Calculated properties

At the WC level, wurtzite MgSe shows a hole mass (harmonic mean over directions) of 0.522 m_e.
According to SevenNet-0 (machine-learned potential), SnAuTlF6 in P3m1 has a lowest optical phonon at the zone centre (negative if imaginary) of -109.0 cm⁻¹.
According to rev-vdW-DF2, W3MoSe8 in Pmm2 (+3% biaxial strain in the (010) plane) has a longest distance from Se to its first shell of neighbours of 2.569 Å and a strain normal to the (010) plane of -1.337 %.
According to PET-OMat-S (machine-learned potential), NiPdSi in P-62m has a volume of 12.7 Å³ per atom.
As measured, Fe (Im-3m) has an ordered moment of 2.22 μB (bcc, for Fe, polarised neutron diffraction). According to DFT-r2SCAN, bcc Fe in Im-3m has a density of states within about 0.2 eV of the Fermi level of 0.720 states/eV per atom, a mean Fermi velocity of 4.462 10⁵ m/s, a spin polarisation near the Fermi level of -66.52 % and a largest spin moment on one atom of 2.668 μB.
According to MACE-MPA-0 (machine-learned potential), ordered LuGa0.5Al0.5O3 in R3 (lattice fixed to that of In2GaAlO6) (remark: without LO-TO splitting) has a highest zone-center phonon of 659 cm⁻¹.
Experimentally, SiC (3C, F-43m) at ambient pressure has a smallest direct gap of 6.0 eV (298 K). At the GW (G0W0@PBE) level, 4H-SiC (under 6 GPa pressure) shows a computed smallest direct gap of 4.359 eV.
According to TPSS, Al10RuTi5 in P4mm has a density of states within about 0.4 eV of the Fermi level of 0.532 states/eV per atom.
At the SevenNet-l3i5 (machine-learned potential) level, ordered Cd0.25Hg0.25Zn0.5S in P3m1 (20% unlike-species pairs, P3m1 ordering) shows a volume of 23.4 Å³ per atom.
At the DFT-PBEsol level, AlInO3 in R3m shows an elastic constant C33 of 324.1 GPa, an elastic constant C44 of 105.2 GPa, a Poisson's ratio (Hill average) of 0.304, a longitudinal speed of sound in a polycrystal of 7.389 km/s, a transverse speed of sound in a polycrystal of 3.918 km/s and an elastic Debye temperature of 587.5 K.
In the lab, unstrained MoO3 (Pnma) shows a highest zone-centre phonon of 996 cm⁻¹ (298 K, b_u Mo-O1 stretch, infrared spectroscopy). According to rVV10, MoO3-II in P21/m (+0.8% [010] uniaxial strain) (remark: without LO-TO splitting) has a highest zone-center phonon of 993 cm⁻¹.
At the PBE+D3(BJ) level, SnVHf2Se8 in P-3m1 shows a volume of 23.3 Å³ per atom.
At the DFT-PBEsol level, PbK2GeO4 in C2 shows a static dielectric constant of 14.0.
According to DFT-HSE06, a freestanding sheet of InBiSe3 (remark: doubtful) has an electron affinity of 4.33 eV.
At the DFT-PBE level, Ba3GeTe4 in Pm-3m shows a computed smallest direct gap of 1.044 eV.
As measured, Mo2S3Se (alloy, P63/mmc) has an optical gap of 1.79 eV (1 layer, photoluminescence). At the PBE0@PBE level, Mo2S3Se in P3m1 (-3% uniaxial strain along [0001]) shows a computed band gap of 1.61 eV.
At the PET-OMat-S (machine-learned potential) level, Ga2Cr3Mo3 in R32 (remark: without LO-TO splitting) shows a highest zone-center phonon of 264 cm⁻¹.
As measured, Ni (Fm-3m) has a shear modulus of 77 GPa (approximate) and a Young's modulus of 207 GPa. According to DFT-PBE, hcp Ni in P63/mmc has a density of states within about 0.2 eV of the Fermi level of 2.068 states/eV per atom, a mean Fermi velocity of 2.070 10⁵ m/s, a spin polarisation near the Fermi level of -83.64 %, a shear modulus (Hill average) of 77.69 GPa, a Young's modulus (Hill average) of 205.9 GPa and an elastic constant C11 of 325.2 GPa.
In experiments on unstrained MnSn2 (CuAl2 type, I4/mcm), a = 6.66, c = 5.44 Å (X-ray diffraction). According to DFT-PBEsol, MnSn2 in I4/mcm (-0.75% biaxial strain in the (100) plane) has a lattice constant c of 5.280 Å, a density of 8.750 g/cm³, a mean distance to the nearest neighbour of 2.716 Å, a shortest distance from Sn to its first shell of neighbours of 2.755 Å, a longest distance from Sn to its first shell of neighbours of 3.444 Å and a strain normal to the (100) plane of 0.353 %.
According to HSE06@PBE, In2Zn3Si3N8 in Pm has a computed smallest direct gap of 2.002 eV.
At the DFT (LDA) level, SnSi4C5 in Imm2 (-0.5% biaxial strain in the (001) plane) shows an electron effective mass of 0.30 electron masses.
At the MACE-MPA-0 (machine-learned potential) level, ordered Mg0.2Zn0.8S in R3m shows a formation energy of -0.93 eV per atom.
According to vdW-DF, In2O in Pn-3m has a volume of 26.5 Å³ per atom.
According to DFT-r2SCAN, Mo2VHfN4 in Pmm2 has a density of states within about 0.2 eV of the Fermi level of 0.309 states/eV per atom.
In the lab, Mg (P63/mmc) shows a volume of 23.24 Å³/atom (diffraction). According to PET-MAD-S 1.6 (machine-learned potential), hcp Mg in P63/mmc has a volume of 22.8 Å³ per atom.
At the DFT-PBEsol level, hcp Cu in P63/mmc (-2.4% isotropic strain within the (11-20) plane) (remark: without LO-TO splitting) shows a highest zone-center phonon of 287 cm⁻¹.
At the DFT (LDA) level, Mo2SSe2Te in P3m1 (+1.6% biaxial strain in the (0001) plane, other dimensions held) shows an energy relative to the unstrained cell of 6.672 meV/atom and a mean in-plane stress, positive in tension of 3.544 GPa.
At the DFT-PBEsol level, ordered Hf0.25Zr0.75O2 in Pmm2 (-3% isotropic strain within the (001) plane) shows a longest distance from O to its first shell of neighbours of 2.634 Å and a strain normal to the (001) plane of 1.542 %.
At the DFT-PBEsol level, GaYP2 in P3m1 (lattice fixed to that of InGaP2) shows a mean distance to the nearest neighbour of 2.369 Å and a mean distance from the Y site to its 4 nearest neighbours of 2.568 Å.
At the DFT (LDA) level, NbW3S7Se in P3m1 shows a density of states within about 0.4 eV of the Fermi level of 0.211 states/eV per atom.
According to PBE+D3(BJ), CuAu-ordered In0.5Ga0.5Sb (remark: without LO-TO splitting) has a highest zone-center phonon of 201 cm⁻¹.
At the DFT-PBE level, Ti4NbZr3Si8 in Pmm2 (+0.8% isotropic strain within the (010) plane) shows a lattice constant a of 3.769 Å, a lattice constant b of 7.581 Å, a lattice constant c of 9.082 Å, a density of 5.010 g/cm³, a mean distance to the nearest neighbour of 2.645 Å and a shortest distance from Ti to its first shell of neighbours of 2.592 Å.